trigonal MgO (space group No. 156) by r²SCAN -> computed band gap 4.31 eV; vs experiment: MgO (rocksalt, Fm-3m): band gap 7.5 eV (approximate value)
FeSi-type RuSi (space group P213), +1.5% biaxial strain in the (111) plane by HISS -> computed band gap 0.99 eV; vs experiment: unstrained RuSi (P213): band gap 0.26 eV (electrical transport)
trigonal In5AlN4As2 (space group No. 156) by HSE -> computed band gap 0.00 eV
hexagonal BaTiSe3 (space group No. 194), -2% [0001] uniaxial strain by HSE -> computed band gap 0.00 eV; vs experiment: unstrained BaTiSe3 (P63/mmc): band gap 0.2 eV (polarised FTIR transmission)